[HSEsol] CrSBr (Pmmn): net spin moment = 1.00 μ_B/atom [experimental value: saturation moment per atom = 0.9167 μB (orthorhombic layered van der Waals, single crystal, in a saturating field, magnetization)]
[PBE] Al: elastic tensor component C44 = 36.04 GPa, ν (Hill average) = 0.319, longitudinal sound velocity vl (polycrystalline) = 6.687 km s⁻¹, aggregate shear-wave velocity VS = 3.450 km s⁻¹, Debye characteristic temperature from elastic data = 451.9 K [experimental value: C44 = 28 GPa (fcc, single crystal, 298 K), Poisson's ratio = 0.34 (bulk), longitudinal speed of sound = 6300 m/s, or 6.3 km/s (typical value), transverse speed of sound = 3080 m/s (mean value), Debye temperature = 398 K (calorimetric, fitted to heat capacity curve)]
[SevenNet-0 (machine-learned potential)] βII-Li₃VO₄, ε_[010] = +0.8%, uniaxial: volume per atom = 11.2 Å³ per atom [experimental value: unstrained Li3VO4 (Pmn21): volume = 10.65 Å³/atom (diffraction)]
[MACE-MPA-0 (machine-learned potential)] hafnium zirconium sulfide (HfZr₂S₆) (P-3m1): B0 = 84 GPa
[PW91] ordered Ge₁.₅Si₁.₅N₄ (Cc) (remark: doubtful: it includes the strain energy of another functional's geometry): formation energy per atom = -0.50 eV/atom
[r2SCAN] Ga5P3As2 (R3m) (remark: doubtful: it includes the strain energy of another functional's geometry): formation energy per atom = -0.49 eV/atom
[PBEsol] NbSiC₂ (P3m1): volume per atom = 12.1 Å³ per atom
[r2SCAN+rVV10] rock-salt ZrN (Fm-3m): density of states at the Fermi energy = 0.323 states/eV per atom, average vF = 10.58 10⁵ m/s
[PBEsol] lanthanum rhenium oxide (La₂ReO₅) (P4/n) (remark: without LO-TO splitting): maximum zone-center phonon frequency (no LO-TO splitting) = 749 cm^-1
[PBEsol] ZnHgSSe (R3m), at the lattice parameters of CdHgSSe: ⟨dNN⟩ = 2.493 Å, mean Zn-site bond distance (CN = 4) = 2.531 Å
[SevenNet-0 (machine-learned potential)] CuMnSb (I-4m2), +2% uniaxial strain along [110]: volume per atom = 19.1 Å³ per atom
[r2SCAN] HfSiO₄ (F-43m): volume per atom = 22.8 Å³ per atom [experimental value: HfSiO4 (I41/amd): volume = 10.73 Å³/atom (diffraction)]
[LDA] MgZnCl4 (P-4m2), +1% uniaxial strain along [110]: theoretical lowest direct bandgap = 3.841 eV
[PET-OMAD-S (machine-learned potential)] ordered Hf₀.₇₅Ti₀.₂₅C (Pmmm), +1% (001) biaxial strain: volume per atom = 11.9 Å³ per atom
[r2SCAN+rVV10] Li₆SiWTe₈ (P-42m), -1.6% (001) biaxial strain: volume per atom = 32.7 Å³ per atom
[PBE] A-type Lu2O3 (P-3m1): calculated density = 10.07 g cm⁻³, ⟨dNN⟩ = 2.242 Å, cell parameter a = 3.603 Å, cell length c = 5.834 Å, shortest Lu–X distance (X any atom) = 2.168 Å [experimental value: Lu2O3 (Ia-3): density = 9.43 g/cm³]
[PET-OMat-S (machine-learned potential)] CoPt3Si4 (Pm): volume per atom = 14.4 Å³ per atom
[LDA] Cd₂ZnSeTe₂ (Imm2): min. optical phonon freq. at Γ (imag. as negative) = 34.52 cm^-1
[PBE] ruthenium tantalum oxide (RuTaO₄) (P2₁/c) (remark: doubtful: it includes the strain energy of another functional's geometry): formation energy per atom = -1.85 eV/atom
[WC] BaPbO₂S (P4/mmm) (remark: doubtful): density of states within about 0.2 eV of the Fermi energy = 0.290 states/eV per atom
[PBE+D3(BJ)] InTe (P63/mmc): calculated density = 5.710 g cm⁻³, ⟨dNN⟩ = 2.822 Å, cell parameter a = 4.306 Å, cell length c = 17.56 Å, mean Te-site bond distance (CN = 3) = 2.858 Å [experimental value: InTe (tetragonal, I4/mcm): density = 6.29 g/cm³]
[PBEsol] Y-Zn-Sn compound YZnSn (Imma): density of states within about 0.2 eV of the Fermi energy = 0.557 states/eV per atom
[PBEsol] ordered In₀.₅Sc₀.₅N (Cm): mean Sc-site bond distance (CN = 4) = 2.093 Å
[HSE06@PBE] CuPt-ordered GaP₀.₅As₀.₅: theoretical energy band gap = 1.48 eV [experimental value: GaP0.5As0.5 (alloy, F-43m): band gap = 2.0 eV (300 K)]